Computed values

C5BCl2MnO5 (No. 43) (under an applied pressure of 3 GPa) was studied in optB88-vdW, where its electron effective mass equals 1.84 m_e.

ordered Rb2Na0.5Li0.5BP2 (No. 8) was studied in evGW0@r²SCAN, where its onset of strong absorption (10 per μm) equals 3.505 eV, its reflectance at 589 nm equals 14.70 %, its refractive index at 589 nm equals 2.244, its extinction coefficient at 589 nm equals 0.000, its refractive index at 193 nm equals 1.860 and its extinction coefficient at 193 nm equals 1.091.

Zn2Ga2Co3 (No. 166) was studied in PET-OMat-S (machine-learned potential), where its shear modulus (Hill average) equals 55.51 GPa, its Young's modulus (Hill average) equals 146.0 GPa, its elastic constant C11 equals 226.3 GPa, its elastic constant C12 equals 102.0 GPa, its elastic constant C13 equals 72.25 GPa and its elastic constant C33 equals 240.9 GPa.

Hg4Mg3STe6 (No. 160) was studied in MACE-MPA-0 (machine-learned potential), where its volume equals 35 Å³/atom.

TaSeS (No. 160) (R3m chemical order, 30% hetero-pairs) was studied in mBEEF, where its density of states within about 0.4 eV of the Fermi level equals 0.627 states/eV per atom.

Sc2TeN (P4/mmm) was studied in r2SCAN, where its bulk modulus equals 99 GPa.

Within r2SCAN, ordered Hf2Te0.5S0.5 (No. 187) (P-6m2 chemical order, 50% hetero-pairs) is found to have a volume of 22 Å³/atom.

CdHgSe2 (P4/mmm) (on the lattice of CdHgS2) was studied in HSE06, where its theoretical band gap equals 0.0 eV.

GaRuIn (No. 63) was studied in PET-OMat-S (machine-learned potential), where its bulk modulus equals 91 GPa.

Within PBEsol, GaInBa2O5 (No. 8) (ε_biax = +1% in the (001) plane) is found to have an energy relative to the unstrained cell of 1.359 meV/atom and a mean in-plane stress, positive in tension of 1.499 GPa.

InRu2P (Cmcm) was studied in OFR2, where its density of states within about 0.2 eV of the Fermi level equals 0.493 states/eV per atom.

Within PBEsol, Pd2TiMg (No. 65) is found to have a density of states within about 0.2 eV of the Fermi level of 0.739 states/eV per atom.

Pd4Nb3Si4 (No. 71) (fixed Zr3Pd4Si4 cell) was studied in r2SCAN, where its mean distance to the nearest neighbour equals 2.483 Å and its mean distance from the Nb site to its first shell of neighbours equals 2.931 Å.

Re7V (No. 123) was studied in r2SCAN, where its volume equals 15 Å³/atom.

GaLiGeSe4 (No. 82) was studied in PBEsol, where its electron effective mass equals 0.48 m_e.

Experiment gives CaRbCO3F (P-62m) a volume of 15.51 Å³/atom (293 K, diffraction). Within r2SCAN, CaRbCO3F (No. 187) is found to have a volume of 15 Å³/atom.